Simulation summary

SCAN gives CaHgGe (Pnma, no. 62) (remark: doubtful: it includes the strain energy of another functional's geometry) a formation energy of -0.57 eV/atom.

r2SCAN+rVV10 predicts that BaVAsO₆ (P312, no. 149) (remark: doubtful: it includes the strain energy of another functional's geometry) has a formation energy of -2.41 eV/atom.

AM05 predicts that Hg₄Zn₂S₃Te₃ (P3m1, no. 156) (remark: doubtful: it includes the strain energy of another functional's geometry) has a formation energy of -0.23 eV/atom.

MACE-MPA-0 (machine-learned potential) gives CO₂ (carbon dioxide) (Pbcn, no. 60) (remark: doubtful: it includes the strain energy of another functional's geometry) a formation energy of -1.50 eV/atom.

PET-OMat-S (machine-learned potential) gives Ga₂Al₂NAs₃ (Cm, no. 8) a formation energy of -0.39 eV/atom.

HSE06+D3(BJ) predicts that C₆H₃I₂NTe₃ (P1̄, no. 2) (remark: doubtful: it includes the strain energy of another functional's geometry) has a formation energy of 0.30 eV/atom.

DFT-r2SCAN predicts that Ge₂Bi₂Te₅ (P1, no. 1) (P1 site ordering, fraction of unlike pairs = 61%) has a formation energy of -0.11 eV/atom. Experiment gives Ge2Bi2Te5 (P-3m1) a formation enthalpy of -210 kJ/mol (powder, 298 K, EMF of concentration cells).

DFT-r2SCAN predicts that BaTiO₃ (barium titanate) (I4/m, no. 87) has a formation energy of -3.29 eV/atom. Experimentally, BaTiO3 (P4mm) has a formation enthalpy of -1659.8 kJ/mol (298 K).

PET-MAD-S 1.6+D3(BJ) (machine-learned potential) gives K₂ScTlCl₆ (R3, no. 146) a formation energy of -2.20 eV/atom.

DFT (LDA) predicts that FePt₃Mg₂ (P4/mmm, no. 123) (remark: doubtful: it includes the strain energy of another functional's geometry) has a formation energy of -0.51 eV/atom.

DFT-PBEsol gives Hf₃VC₃N (R3m, no. 160) a formation energy of -1.09 eV/atom.

MACE-MPA-0 (machine-learned potential) gives MnWB (P4/mbm, no. 127) a formation energy of -0.32 eV/atom.